DFT results

AlGaMgSe4 (space group I-4), temperature: 300 by Boltzmann equation in PET-MAD, on a structure that the potential relaxed and DFT didn't => MLIP-BTE fraction of phonon thermal conductivity arising from intermode tunneling at room temperature 1.00 %, fraction of the scattering of heat-carrying phonons arising from four-phonon (4ph) processes at room temperature in a Boltzmann transport calculation with a machine learning interatomic potential (MLIP) 7.0 %, phonon mean free path at 50% cumulative lattice thermal conductivity at room temperature (BTE, machine-learning potential) 90.6 nm, aa component of the lattice thermal conductivity tensor at room temperature (phonon Boltzmann equation, ML interatomic potential) 7.57 W/m·K, lattice thermal conductivity κ_b at room temperature from BTE calculations with an ML potential 7.57 W/m·K, κ_ph ∥ c (300 K, BTE, ML potential) 10.17 W/m·K
Tl2CuP (space group R3m) by optB86b-vdW => ρ 8.58 g/cm3, electronic DOS g(E_F) 0.26 per eV per atom
Sc4Ni2InSi4 (space group C2/m) by r²SCAN => net magnetization 0.00 Bohr magnetons per atom
CuCrSnS4 (space group Imma) by r²SCAN => bulk modulus 88 GPa
Cr2B3 (space group Cmcm) by r²SCAN => volume 8.0 Å3/atom [expt.: volume 8.10 Å³/atom (diffraction)]
CsTe4Se2 (space group P1) by AMSET without the carriers' screening of phonons (r2SCAN's bands fitted to HSE06's, with spin-orbit coupling) => polar optical phonon (POP) fraction of intrinsic hole scattering at 600 K 91 %, ratio of the maximum p-type power factor along the best axis to the worst-axis power factor at the same carrier concentration (AMSET, 600 K) 1.8, AMSET best-axis power factor S²σ at optimal hole doping at 600 K 1.6 μW/(cm K²), σ (p = 10¹⁹ cm⁻³, 600 K, AMSET) 2 S/cm, hole mobility at p = 10¹⁹ cm⁻³ and 600 K (AMSET) 1 cm²/(V s)
Ta2TeSe2 (space group P21/m) by G0W0@r2SCAN => inelastic lifetime τ of 2 eV electrons in the G0W0 approximation 6.1 fs, inelastic mean free path of electrons at 2 eV from one-shot GW 1.5 nm, inelastic mean free path of electrons at 5 eV from one-shot GW 0.7 nm, G0W0 quasiparticle lifetime of holes 2 eV below the Fermi level 5.0 fs, hot-hole inelastic mean free path λ_h at 2 eV from one-shot GW 1.77 nm
Tc8Co (space group I4/mmm), (211) surface by r²SCAN => specific surface energy 2.77 J/m2
GaCd2AgS4 (space group Pmn21), (100) surface by r²SCAN => specific surface energy 0.43 J/m2
NaReO4 (space group I41/a) by HSE06, with r2SCAN's spin-orbit correction => theoretical photodiode E_g 5.08 eV
Au3SnP7 (space group P21/m) by r²SCAN => volume 19.4 Å3/atom
Ag2SrGeTe4 (space group I222), (001) surface by r²SCAN => specific surface energy 0.28 J/m2
Zr4CuGe (space group I422) by r²SCAN => electron-phonon resistivity at 300 K 99.7 micro-ohm cm
Sn3La10Te3 (space group P-62m) by r²SCAN => formation energy from the elements -1.09 eV per atom
AuNa2KO2 (space group Pnnm) by r²SCAN => ρ 4.86 g/cm3, energy above the convex hull of competing phases -22 meV per atom, atomisation energy per atom 3.23 eV per atom
zinc blende ZnTe, temperature: 300, grain: 20 by Boltzmann equation in r2SCAN => average lattice thermal conductivity at room temperature from the Boltzmann transport equation with r2SCAN 19.11 W/m·K, smallest principal value of the lattice thermal conductivity tensor at room temperature from the Boltzmann transport equation with r²SCAN 19.11 W/m·K, ratio of κ_L in the most conductive direction to that in the least conductive at room temperature (Boltzmann transport, r²SCAN) 1.00, r2SCAN BTE mode-averaged phonon linewidth normalized by frequency at room temperature 1.01 %, wave-like tunneling fraction of the lattice thermal conductivity at room temperature from the Boltzmann transport equation with r2SCAN 0.66 %, isotropically averaged lattice contribution to the thermal conductivity for a crystallite size of 20 nm at room temperature (DFT, r2SCAN) 3.07 W/m·K [expt.: thermal conductivity 0.18 W/(cm K) (cubic, 300 K)]